DFT results

formula & symmetry & case & method & remark & result & lab value \\
\hline
Mo₂CoRh₅ & Amm2, no. 38 & - & r²SCAN & doubtful: it includes the strain energy of another functional's geometry & ΔHf -0.2 eV atom⁻¹ & - \\
YAuO & P4/nmm & - & PBEsol & - & bulk modulus B 99 GPa & - \\
Sr₂RuGa & R3m, no. 160 & Ga_Ru (q = 0) defect, 28-atom simulation cell & HSE06 & - & near-Fermi-level density of states (DOS, window half-width ≈ 0.4 eV) 0.568 states/eV per atom & - \\
TiAuAl & P-6m2 & (11-20) surface, 10.9 Å film & PBEsol & - & E_vac − EF 4.6 eV & - \\
MgPbSSe & P2/m, no. 10 & - & r2SCAN50 & - & computed band gap 3.1 eV & - \\
WB & C2/c, no. 15 & Ir_W defect, 1 of 14 replaced & rev-vdW-DF2 & doubtful: it includes the strain energy of another functional's geometry & energy of substitution 1.4 eV & - \\
NiWO4 & P2/c & H substituting for O (next to 1 Ni and 2 W), 6.25% H & HSE06 & not the ground state & computed largest energy gap near the Fermi level 2.592 eV; computed electronic gap between occupied and empty levels 0.627 eV; total magnetization of the cell 7 μ_B; maximum atom-resolved spin moment 1.725 μ_B & undoped NiWO4 (wolframite, P2/c): band gap = 2.97 eV \\
M'-LuTaO₄ & - & Mo_Lu defect, 1 of 4 replaced & r²SCAN & - & total magnetization of the cell 3 μ_B; maximum atom-resolved spin moment 2.457 μ_B & - \\
SrMg₂Ti₂O₇ & Cm, no. 8 & - & PBEsol & - & ΔHf -3.0 eV atom⁻¹ & - \\
CuTi₂Te₄ & I4₁/amd, no. 141 & Ag_Cu defect, 1 of 4 replaced & HSE06 & doubtful: it includes the strain energy of another functional's geometry & energy of substitution -0.1 eV & - \\
FrCrSe₂ & - & (11-20) film, ~8 Å thick, indexed on the ordered crystal's axes, outermost Fr replaced by Na & PBEsol & - & VBM depth below vacuum 3.9 eV & - \\
InGa₂Al₃P₆ & P4̄m2, no. 115 & Ga_Al (q = 0) defect (site 1 of 2), supercell size: 24 atoms, reference: pure elements & HSE06 & doubtful: it includes the strain energy of another functional's geometry & defect formation enthalpy ΔHf 0.4 eV & - \\
IrPt₃Ge₄ & Pm, no. 6 & Ir_Pt (q = 0) defect (site 2 of 3), supercell size: 32 atoms, reference: pure elements & r2SCAN+SOC & doubtful: it includes the strain energy of another functional's geometry & defect formation enthalpy ΔHf 0.1 eV & - \\
ordered HfZr₅Al₀.₅Ga₀.₅Sb₂ & Imm2, no. 44 & - & HSE12 & doubtful: it includes the strain energy of another functional's geometry & ΔE_mix vs. Amm2 HfZr₅GaSb₂ and Amm2 HfZr₅AlSb₂ 0.197 meV per atom & - \\
Pd₂Zn₅ & - & (100) film, about 13 Å thick, with mercury in place of the outermost zinc & LDA & - & E_vac − EF 3.8 eV & - \\
AgC₂N₃ & Pnma, no. 62 & - & PBEsol & - & lattice parameter a 15.73 Å; lattice parameter b 3.577 Å; c 6.528 Å & a = 16.133, b = 3.612, c = 5.983 Å (diffraction, on the paper's own axes) \\
As2S5 & C2/c & I substituting for S (site 2 of 3), 1 in 20 & r2SCAN+D3(BJ)-ATM & doubtful: it includes the strain energy of another functional's geometry & energy of substitution 0.3 eV & - \\
Cs2PbSbH & P21/m & (010) surface, 7.0 Å film & PBEsol+D3(BJ) & doubtful: it includes the strain energy of another functional's geometry & surface energy γ 0.4 J/m2 & - \\
SrMg2PtSi & I4mm & (100) surface, 11.0 Å film & PBEsol & - & E_vac − EF 3.7 eV & - \\
ordered In₀.₂₅Ga₀.₂₅Al₀.₅N & I4̄2m, no. 121 & Vac_Ga (q = 0) defect, supercell size: 32 atoms, reference: pure elements & r2SCAN+rVV10 & doubtful: it includes the strain energy of another functional's geometry & defect formation enthalpy ΔHf 7.4 eV & - \\
ordered TlBr₀.₈I₀.₂(110) surface & C2/m, no. 12 & 8.9 Å thin film & HSE06 & - & computed band gap 3.5 eV & - \\
MoSi2-type Ti₂Pd & - & vanadium dopant on a palladium site, 1 of 9 replaced & HSE06 & doubtful: it includes the strain energy of another functional's geometry & energy of substitution 1.1 eV & - \\
Sr3Zn2Sn2 & C2/m & Ca substituting for Sr (12-fold site), 1 in 15 & PBEsol & - & energy of substitution 0.1 eV & - \\
LaSc2NO2 & P-3m1 & (11-20) surface, 9.7 Å film & MS0 & doubtful: it includes the strain energy of another functional's geometry & surface energy γ 1.9 J/m2 & - \\